DFT results

* Ag$_{2}$MoI$_{4}$O$_{14}$ [C2/c, #15]: vdW-DF3-opt2 formation energy -0.7 eV per atom
* Zr$_{5}$Pb$_{3}$ [P6$_{3}$/mcm, #193]: r²SCAN+rVV10 cohesive energy 5.30 eV per atom
* Ba$_{3}$Gd$_{2}$P$_{4}$S$_{16}$ [Pbcn, #60]: revPBE+D3 computed band gap 1.6 eV
* rock-salt KBr [Fm-3m]: PBE+D3 (remark: of the electrons alone, at long wavelengths) refractive index 1.60, birefringence 0.000; vs observed: refractive index = 1.53 (infrared)
* RbPSe6 [Pca21], on the r2SCAN+rVV10 structure: HISS computed band gap 3.0 eV
* argyrodite (Ag$_{8}$GeS$_{6}$): B3LYP (remark: it relaxed far from the starting structure) lattice constant a 15.578 Å, lattice constant b 7.861 Å, lattice constant c 11.002 Å; vs observed: a = 15.147, b = 7.47, c = 10.585 Å (298 K, powder XRD, on the paper's own axes)
* Fe2MnGa [Fm-3m]: revTPSS formation energy -0.1 eV per atom
* stibnite antimony(III) sulfide [Pnma, #62]: PET-MAD, harmonic, on a structure that the potential relaxed and DFT didn't (remark: without LO-TO splitting) highest zone-center phonon 335 cm⁻¹
* PbTaSe$_{2}$ [P$\bar{6}$m2, #187]: r²SCAN+rVV10 volume 24 Å³ per atom; vs observed: volume = 23.96 Å³/atom (diffraction)
* thorium oxide telluride [P4/nmm, #129]: AM05 volume 21 Å³ per atom; vs observed: volume = 21.47 Å³/atom (diffraction)
* cerous oxide [P$\bar{3}$m1, #164]: optB86b-vdW spin moment of Ce 0.81 μB
* B1 lead(II) selenide: vdW-DF2 elastic constant C33 96.1 GPa, elastic constant C44 16.0 GPa, elastic constant C66 16.0 GPa; vs observed: C44 = 16.42 GPa (rock salt, 195.8 K)